First-principles data

r2SCAN predicts that YAg2Si2 in I4/mmm (remark: without LO-TO splitting) has a top zone-centre optical mode of 487 cm^-1.

r2SCAN gives Sr<sub>2</sub>MgAlIn<sub>2</sub> in Cm, no. 8 (remark: without LO-TO splitting) a top zone-centre optical mode of 238 cm^-1.

PBEsol predicts that Fe<sub>4</sub>Al<sub>3</sub> in I4/mmm, no. 139 (remark: without LO-TO splitting) has a top zone-centre optical mode of 378 cm^-1.

PET-OMat-S+D3(BJ) (machine-learned potential) gives AgHS in Aem2, no. 39 (remark: doubtful: it relaxed to a cell whose proportions differ from the given one's by over 8%; without LO-TO splitting) a top zone-centre optical mode of 2377 cm^-1.

r2SCAN gives Mg<sub>2</sub>Cd<sub>3</sub>S<sub>3</sub>Se<sub>2</sub> in R3m, no. 160 (remark: without LO-TO splitting) a top zone-centre optical mode of 363 cm^-1.

MACE-MPA-0 (machine-learned potential) gives ordered Sn<sub>0.3</sub>Si<sub>0.7</sub> in R3m, no. 160 (remark: without LO-TO splitting) a top zone-centre optical mode of 413 cm^-1.

PET-OMAD-S (machine-learned potential) predicts that AgMg<sub>2</sub>GaSe<sub>4</sub> in I-42m, no. 121 (remark: without LO-TO splitting) has a top zone-centre optical mode of 279 cm^-1.

PBEsol predicts that α-quartz SiO<sub>2</sub> in P3<sub>2</sub>21, no. 154 (+0.5% strain applied along the [0001] axis) (remark: without LO-TO splitting) has a top zone-centre optical mode of 1136 cm^-1. Experimentally, unstrained SiO2 (P3221) has a highest zone-centre phonon of 1157 cm⁻¹ (1.5 K, infrared reflectivity fit).

PBEsol predicts that rock-salt SrO in Fm-3m, no. 225 (remark: without LO-TO splitting) has a top zone-centre optical mode of 206 cm^-1. Measurements on it find a highest zone-centre phonon of 227 cm⁻¹ (infrared dielectric response).

r2SCAN predicts that AlB2-type ZrB<sub>2</sub> ((10-10) in-plane biaxial strain of -0.5%) (remark: without LO-TO splitting) has a top zone-centre optical mode of 788 cm^-1.

PET-MAD-S 1.6 (machine-learned potential) predicts that BaMgGa<sub>3</sub> in I-4m2, no. 119 (remark: without LO-TO splitting) has a top zone-centre optical mode of 229 cm^-1.

PBEsol gives Ni<sub>4</sub>InSb in C2/m, no. 12 (remark: without LO-TO splitting) a top zone-centre optical mode of 228 cm^-1.

r2SCAN gives Sr<sub>2</sub>LaNbO<sub>6</sub> in C2/m, no. 12 (in the unit cell of Ba<sub>2</sub>LaNbO<sub>6</sub>) (remark: without LO-TO splitting) a top zone-centre optical mode of 709 cm^-1.

PET-MAD-S 1.6 (machine-learned potential) gives Cs<sub>2</sub>SI<sub>4</sub> in I4/mmm, no. 139 (remark: without LO-TO splitting) a top zone-centre optical mode of 173 cm^-1.

r2SCAN predicts that calcium ferrite-type CaAl<sub>2</sub>O<sub>4</sub> (remark: without LO-TO splitting) has a top zone-centre optical mode of 795 cm^-1.

r2SCAN predicts that WGe2 in P6222 (remark: without LO-TO splitting) has a top zone-centre optical mode of 252 cm^-1.